- Ba₂LaSbO₆ (Fm3̄m, cubic), on the lattice of Ba2YSbO6: DFT-r2SCAN lowest zone-center optical phonon frequency (negative if imaginary) -141.1 cm^-1, direction-averaged optical dielectric constant 4.017, static refractive index n(0) averaged over directions 2.004, signed birefringence (nε − nω) 0.000
- Pb₄CdSe₂Te₃ (R3m, rhombohedral): DFT-r2SCAN electron band mass 0.19 m_0
- ZrWIr₆ (P4/mmm, tetragonal): DFT-PBEsol second-order elastic constant C33 566.6 GPa, second-order elastic constant C44 266.2 GPa, Poisson's ratio (Hill) 0.236, longitudinal wave speed cL in a polycrystal 5.576 km/s, transverse acoustic velocity vT in polycrystalline form 3.278 km/s, ΘD (elastic) 441.0 K
- tellurium (P3₁21, trigonal): TASK theoretical minimum direct band gap 0.812 eV [experiment: band gap = 0.32 eV (trigonal, quoted from earlier literature)]
- YSc2In3S6 (C2/m): B1WC theoretical minimum direct band gap 1.855 eV
- Lu₅ScWO₁₂ (P1, triclinic): DFT-r2SCAN (remark: doubtful) electron band mass 3.09 m_0
- HfSn2 (Cmcm), -0.75% biaxial strain in the (001) plane: DFT-PBEsol (remark: without LO-TO splitting) highest optical phonon frequency at Γ 178 cm^-1
- Au₃Zn (P4/mmm, tetragonal): PET-OMAD-S (machine-learned potential) bulk elastic modulus 150 GPa